Computed values

formula & symmetry & case & expt. & method & remark & result \\
\hline
Hg$_{2}$MgSSe$_{2}$ & P$\bar{3}$m1, trigonal & - & - & r2SCAN & - & density of states within about 0.2 eV of the Fermi energy 0.356 states/eV per atom \\
Bi2S2Te & Immm & - & - & EV93 & - & reciprocal of the direction-averaged inverse hole effective mass 0.263 m0 \\
SnCd4SeTe4 & I4/mmm & - & - & r2SCAN & - & crystal density 6.889 g cm⁻³; mean nearest-neighbour distance 3.001 Å; unit cell dimension a 4.280 Å; c lattice constant 30.47 Å; average distance from the Cd site to its 6 nearest neighbors 3.033 Å \\
Sr4Al5Si & Amm2 & - & - & PBEsol & - & density of states within about 0.2 eV of the Fermi energy 0.592 states/eV per atom \\
InSbSTe$_{2}$ & Imm2, orthorhombic & - & - & MACE-MPA-0 (machine-learned potential) & - & E$_{form}$ -0.12 eV/atom \\
VAu$_{4}$ & C2/m, monoclinic & - & VAu4 (I4/m): saturation moment per atom = 0.2 μB (0 K, approximate value, ordered alloy) & optB86b-vdW & - & magnetic moment per atom 0.00 Bohr magnetons per atom \\
MgCoAl$_{4}$O$_{8}$ & F$\bar{4}$3m, cubic & - & - & revTPSS & - & CBM effective mass 3.28 m0 \\
Sr$_{2}$MnO$_{3}$ & C2/c, monoclinic & (001) biaxial strain, ε = -2% & - & r2SCAN & not the ground state & CBM effective mass 0.79 m0 \\
Cs$_{2}$Cu$_{2}$CrTe$_{4}$ & C2/m, monoclinic & - & - & r2SCAN & - & crystal density 5.771 g cm⁻³; mean nearest-neighbour distance 2.907 Å; unit cell dimension a 15.81 Å; b 4.148 Å; c lattice constant 8.833 Å; ∠(a, c) of the conventional cell 108.4 degrees \\
Mg$_{2}$LuSbO$_{6}$ & R3, rhombohedral & constrained to the Mg$_{2}$ScSbO$_{6}$ lattice & - & WC & - & CBM effective mass 0.39 m0 \\
ZrPt3Se5Te3 & P3m1 & +2.25% shear strain between [11-20] and [1-100] & - & MS-PBEl & - & density of states within about 0.4 eV of the Fermi energy 0.295 states/eV per atom \\
Co3NiAl2 & Cm & +0.8% biaxial strain in the (100) plane & - & MACE-MPA-0 (machine-learned potential) & - & strain energy per atom 0.175 meV atom⁻¹; mean in-plane stress (negative in compression) 0.260 GPa \\
SnTeS$_{4}$ & P$\bar{1}$, triclinic & P$\bar{1}$-ordered, unlike-pair fraction 50% & - & PET-OMat-S+D3(BJ) (machine-learned potential) & - & ΔE relative to the C2/m configuration -3.454 meV atom⁻¹ \\
In$_{2}$O$_{3}$ & C2/m, monoclinic & (001) biaxial strain, ε = -1.5% & - & r2SCAN & doubtful & reciprocal of the direction-averaged inverse hole effective mass 1.167 m0 \\
VMn$_{3}$Te$_{8}$ & R$\bar{3}$m, rhombohedral & - & - & rev-vdW-DF2 & - & density of states within about 0.4 eV of the Fermi energy 0.632 states/eV per atom; spin polarization near E$_{F}$ 11.69 %; maximum atom-resolved spin moment 2.986 Bohr magnetons \\
TlRuCrO6 & P312 & - & - & r2SCAN & - & density of states within about 0.4 eV of the Fermi energy 0.420 states/eV per atom; spin polarization near E$_{F}$ 74.38 %; maximum atom-resolved spin moment 2.273 Bohr magnetons \\
SrPd$_{4}$O$_{8}$ & R$\bar{3}$m, rhombohedral & (0001) biaxial strain, ε = -1.5% & - & AM05 & - & strain energy per atom 4.019 meV atom⁻¹; mean in-plane stress (negative in compression) -3.054 GPa \\
La$_{4}$Cu$_{4}$O$_{4}$SSe$_{3}$ & P4mm, tetragonal & +1.6% uniaxial strain parallel to [110] & - & MS1 & - & theoretical E$_{g}$ (direct) 1.746 eV \\
TiTa$_{2}$Mo & Fm$\bar{3}$m, cubic & - & - & RPA@r2SCAN & - & ΔE relative to Immm 17.82 meV atom⁻¹ \\
AlWTiHf$_{2}$N$_{5}$ & Imm2, orthorhombic & - & - & r2SCAN & doubtful: it includes the strain energy of another functional's geometry & E$_{form}$ -1.40 eV/atom \\
TiTaNbMo$_{6}$ & P312, trigonal & (0001) biaxial strain, ε = +1.5% & - & SCAN & - & theoretical VBM–CBM gap 0.00 eV \\
Ta$_{5}$Ga$_{3}$ & I4/mcm, tetragonal & (110) biaxial strain, ε = +1.6% & - & r2SCAN & - & atomic volume 17.0 A^3/atom \\
Cu$_{3}$AgZn$_{2}$Si$_{2}$Se$_{8}$ & C2, monoclinic & - & - & r2SCAN & - & reciprocal of the direction-averaged inverse hole effective mass 0.317 m0 \\
Cu$_{3}$SbSe$_{4}$ & Pc, monoclinic & - & Cu3SbSe4 (I-42m): volume = 22.59 Å³/atom (diffraction) & PET-OMat-S (machine-learned potential) & - & atomic volume 23.3 A^3/atom \\